At the DFT-r2SCAN level, SnSiN2O (Cc) (remark: doubtful) shows a hole eff. mass (directional harmonic avg.) of 3.433 m_e.
According to rSCAN, NbMo3S8 (P-6m2) (remark: doubtful) has a density of states N(E) averaged over approximately E_F ± 0.4 eV of 0.181 states/eV per atom.
At the DFT-PBEsol level, GeBi2Se2Te2 (Imm2) shows a ΔE_f of -0.13 eV atom⁻¹.
At the DFT-r2SCAN level, spinel ZnIn2O4 (Fd-3m) (remark: doubtful) shows a hole eff. mass (directional harmonic avg.) of 1.716 m_e.
According to DFT (LDA), K2NiF4-type potassium tetrafluoromanganate(II) has a net magnetization of 0.00 μB per atom.
According to SCAN, ordered Hf0.5Zr0.5O2 (P-4m2) ((001) biaxial strain, ε = +1.2%) has a theoretical E_g of 4.52 eV.
According to HSE06@PBE, YGaAl2O6 (R3) (R3 atomic arrangement with 100% mixed pairs) has a theoretical E_g of 5.78 eV.
According to DFT-PBE, Ti6TaVC4 (Cm) (at 3 GPa) has a volume of 12.9 Å3/atom.
According to DFT-PBEsol, VWO5 (Amm2) has a density of states N(E) averaged over approximately E_F ± 0.2 eV of 0.388 states/eV per atom, a degree of spin polarisation around E_F of 66.07 % and a highest spin magnetic moment among all atomic sites of 0.523 μB.
According to DFT-PBE, a sheet of TaWTe4 has an average nearest-neighbor distance of 2.759 Å, a thickness excluding van der Waals radii of 3.812 Å, a unit cell dimension a of 3.614 Å, a unit-cell edge length b of 6.261 Å and a ⟨d⟩ from the Te site to its 3 NNs of 2.782 Å.
At the TPSS level, palladium shows an incompressibility of 192 GPa. Measurements on it find a bulk modulus of 184 GPa (fcc).
According to PBE+D3(BJ), TiSSe (P3m1) has a volume of 19.4 Å3/atom.
At the WC level, K4SnS4 (P-43m) ((001) biaxial strain, ε = +1.5%) shows a conduction-band effective mass of 0.41 m_e.
At the DFT-r2SCAN level, PbSi7 (Pm) (using the GeSi7 cell parameters) shows an average nearest-neighbor distance of 2.326 Å and a ⟨d⟩ from the Pb site to its 4 NNs of 2.532 Å.
At the GFN1-xTB (tight binding) level, Co3Ni5Si8 (Pm) (+1% uniaxial strain along [001]) shows a volume of 13.2 Å3/atom.
At the DFT-PBEsol level, SnGe4SiN8 (R3m) shows a conduction-band effective mass of 0.21 m_e.
According to r2SCAN+rVV10, NbMoSe2S2 (P3m1) has a theoretical E_g of 0.00 eV.
According to SevenNet-l3i5 (machine-learned potential), dyscrasite (Ag3Sb) (Pmm2) (under +4.5% shear between [001] and [010]) has an E(ε) − E(0) of 1.845 meV per atom and a shear stress component of 0.636 GPa.
According to DFT-r2SCAN, In (I-43d) has a unit cell dimension a of 6.828 Å, a density of 7.187 g/cm3 and an average nearest-neighbor distance of 3.194 Å. In experiments on In (A6, I4/mmm), the density is 7.31 g/cm³ (298 K).
At the DFT-PBEsol level, aluminum tantalate (Pbcn) shows a unit cell dimension a of 4.472 Å, a unit-cell edge length b of 11.29 Å, a c of 4.763 Å, a density of 7.510 g/cm3, an average nearest-neighbor distance of 1.890 Å and a minimum first-shell distance around Al of 1.878 Å. In experiments on AlTaO4 (Pbcn), a = 4.473, b = 11.308, c = 4.775 Å (diffraction, on the paper's own axes) and the density is 7.47 g/cm³ (alumotantite).
According to DFT-r2SCAN, ordered RuSn0.25Si0.75 (R3) (remark: doubtful: the gap is so narrow that the bands may be crossed or inverted) has a theoretical E_g^dir of 0.236 eV.
At the rev-vdW-DF2 level, BP (P-6m2) (-2% biaxial strain in the (0001) plane) shows a volume of 15.3 Å3/atom. Measurements on unstrained BP (F-43m) find a volume of 11.77 Å³/atom (diffraction).
At the DFT-PBEsol level, SnPbGe2 (P-4m2) (-2% uniaxial strain along [001]) shows an average transverse strain of 0.694 %.
According to DFT-PBE, AgLiCl2 (R-3m) has a hole eff. mass (directional harmonic avg.) of 1.074 m_e.
At the r2SCAN+rVV10 level, WMo2VSO7 (Cm) shows a theoretical E_g of 0.00 eV.
At the PET-OMat-S (machine-learned potential) level, GeSiN2O (P21) ((100) biaxial strain, ε = +0.75%) shows a volume of 13.3 Å3/atom.
According to GW (G₀W₀@PBE), Mg3S2Se (P-3m1) ((11-20) biaxial strain, ε = -2%) has a theoretical E_g^dir of 4.448 eV.
According to TPSS, Hf4PtMg (C2/m) (remark: doubtful: it includes the strain energy of another functional's geometry) has a ΔE_f of -0.32 eV atom⁻¹.
According to DFT-HSE06, a sheet of NbS2 has a theoretical E_g of 0.00 eV.
According to PBE+D3(BJ), ordered MgBr1.5I0.5 (P3m1) (pressurized to 3 GPa) has a relative volume variation of -10.31 %.
According to DFT-PBE, TiVO4 (Pmn21) has a volume of 10.4 Å3/atom.
At the PBE+D3(BJ) level, sodium stannite (P212121) (remark: doubtful: it includes the strain energy of another functional's geometry) shows a ΔE_f of -1.51 eV atom⁻¹.